When WGeSi in I4mm is calculated with SevenNet-l3i5 (machine-learned potential), the volume per atom is 14 Å^3/atom. Experimentally, O3PbTi (P4mm) at ambient pressure has a volume of 12.66 Å³/atom (90 K, diffraction). We ran PBE on tetragonal O3PbTi in P4mm (20 GPa) and found that its volume per atom is 11 Å^3/atom. When BeO (P63mc) is measured, the volume is 6.90 Å³/atom (diffraction). We ran LDA on bromellite (BeO) and found that its volume per atom is 7 Å^3/atom. We ran PBEsol on Ti2SnC MAX phase in P63/mmc and found that its volume per atom is 15 Å^3/atom.